At the HSE06 level, orthorhombic Ti₃NbN₂ [#74] shows a calculated energy band gap of 0.00 eV.
According to HSE06+D3, CaAt2 [P-3m1] (+2% biaxial strain in the (0001) plane) has a calculated energy band gap of 3.74 eV.
Measurements on unstrained CdS (P63mc) find a band gap of 2.5 eV. According to WC+SOC, B1 cadmium sulfide ((111) in-plane biaxial strain of +3.6%) has a calculated energy band gap of 0.00 eV.
In the lab, unstrained Ga2S3 (monoclinic, Cc) shows a band gap of 3.05 eV (single crystal, 300 K, thermoreflectance). At the HSE06 level, tetragonal Ga₂S₃ (gallium(III) sulfide) [#109] (under uniaxial strain of +2% in the [001] direction) shows a calculated energy band gap of 3.62 eV.
At the PBEsol+D3(BJ) level, stannite Cu2HgSiTe4 [I-42m] (+1% uniaxial strain along [100]) shows a calculated energy band gap of 0.00 eV.
At the HSE06+D3(BJ) level, C10H4N2S2 [P21/c] (+3% biaxial strain in the (010) plane) shows a calculated energy band gap of 2.77 eV.
According to HSEsol, tetragonal CsLaGe₂O₆ [#123] has a calculated energy band gap of 0.95 eV.
At the HSE06 level, a sheet of LaI₃ (lanthanum iodide) shows a calculated energy band gap of 3.00 eV.
At the r2SCAN level, orthorhombic YSc₃Pd₈Cu₄ [#71] shows a calculated energy band gap of 0.00 eV.
According to HSE06+D3(BJ), TiNBr [R-3m] (on the lattice of ZrNBr) has a calculated energy band gap of 1.91 eV.
According to HSE06, Cs2UO4 [I4/mmm] (+2.25% biaxial strain in the (001) plane) (remark: doubtful: the k-points may have missed a band edge, or a crossing of bands) has a calculated energy band gap of 3.74 eV.
According to HSE06+D3, monoclinic ordered Sb₂AsTe₀.₅S₁.₅ [#8] (under uniaxial strain of +0.8% in the [010] direction) has a calculated energy band gap of 0.58 eV.
According to CAM-B3LYP, orthorhombic ordered Mg₀.₅Zn₀.₅Se [#39] has a calculated energy band gap of 5.63 eV.
According to r2SCAN, PuSe2 [P4/nmm] (+1.5% biaxial strain in the (001) plane) has a calculated energy band gap of 0.00 eV.
At the HSE06+D3(BJ) level, monoclinic C₆H₅ClN₂O₂ [#7] (pressurized to 1.5 GPa) shows a calculated energy band gap of 2.02 eV.
At the HSE06 level, Pb5SSe2Te2 [R3m] shows a calculated energy band gap of 0.92 eV.